Simulation summary

PBEsol predicts that an isolated sheet of Mo1 S4 Se2 W2 (+3% biaxial strain in its plane) has a mean nearest-neighbor separation of 2.441 Å, a vertical distance between the top and bottom atoms of 3.232 Å, a d$_{min}$(W–first shell) of 2.410 Å and a maximum distance from W to its first-shell neighbors of 2.536 Å. PBE gives rhombohedral Al2 Bi1 O6 Sc1 in R3 (-0.8% uniaxial strain along [1-100]) an average strain perpendicular to the loading direction of 0.235 %. PBE gives orthorhombic O4 Sn1 Ti1 in Pnc2 (-2.4% uniaxial strain along [010], other dimensions held) a static relative permittivity of 21.9. PET-MAD-S 1.6+D3(BJ) (machine-learned potential) predicts that rhombohedral ordered ZnS$_{0.6}$Se$_{0.4}$ in R3m has an average volume per atom of 20.5 Å3/atom. PBEsol gives Nb2AsP in Cc (-1.6% biaxial strain in the (001) plane) an E(ε) − E(0) of 9.359 meV atom⁻¹ and an average in-plane stress (tensile positive) of -5.662 GPa. PBE predicts that tetragonal Ba1 Hf1 O6 Sr1 Ti1 in P4/nmm (-2.25% biaxial strain in the (001) plane, other dimensions held) (remark: doubtful) has a CBM effective mass of 0.66 m₀. PBEsol predicts that InCu3O2 in R-3m has an a-axis length of 5.741 Å, a lattice parameter c of 9.734 Å, a calculated density of 6.051 g cm⁻³, a mean nearest-neighbor separation of 1.940 Å, a d$_{min}$(In–first shell) of 2.451 Å and a maximum distance from In to its first-shell neighbors of 2.451 Å. PBEsol predicts that AlCu in R-3m (-1% biaxial strain in the (0001) plane) has an a-axis length of 2.721 Å, a lattice parameter c of 12.27 Å, a calculated density of 5.732 g cm⁻³, a mean nearest-neighbor separation of 2.579 Å, a d$_{min}$(Al–first shell) of 2.579 Å and a maximum distance from Al to its first-shell neighbors of 2.721 Å. Experimentally, unstrained AlCu (η, C2/m) has a density of 5.31 g/cm³. PBE gives rhombohedral Bi1 H6 Na1 in R-3 (+1.5% biaxial strain in the (0001) plane) (remark: doubtful) a mean density of states in a window of roughly ±0.2 eV centred on E$_F$ of 0.060 states/eV per atom. SevenNet-l3i5 (machine-learned potential) predicts that 24R-silicon carbide in R3m (at 1.5 GPa) has an average volume per atom of 10.4 Å3/atom. In the lab, SiC (24-layer polytype, R3m) at ambient pressure shows a volume of 10.37 Å³/atom (diffraction). PBE predicts that rhombohedral dimolybdenum nitride in R-3m (-0.75% biaxial strain in the (0001) plane) has a mean density of states in a window of roughly ±0.2 eV centred on E$_F$ of 0.572 states/eV per atom, a Fermi velocity averaged over the Fermi surface of 3.992 10⁵ m/s, an E(ε) − E(0) of 2.238 meV atom⁻¹ and an average in-plane stress (tensile positive) of -3.940 GPa. SevenNet-0+D3(BJ) (machine-learned potential) gives gamma-magnesium orthosilicate an average volume per atom of 9.5 Å3/atom. In the lab, it shows a volume of 9.36 Å³/atom (diffraction). PBE predicts that rhombohedral Ga1 O3 Sc1 in R32 (at 8 GPa) has a CBM effective mass of 0.46 m₀. BLYP gives Hf3ZrO8 in Amm2 (+3% uniaxial strain along [001], other dimensions held) an E(ε) − E(0) of 6.623 meV atom⁻¹ and a uniaxial stress (+ tensile, − compressive) of 5.535 GPa. rSCAN predicts that cubic perovskite KBiO3 in Pm-3m has a mean density of states in a window of roughly ±0.2 eV centred on E$_F$ of 0.315 states/eV per atom. PBEsol gives Li2Mg4CoAu in R-3m an average volume per atom of 16.3 Å3/atom.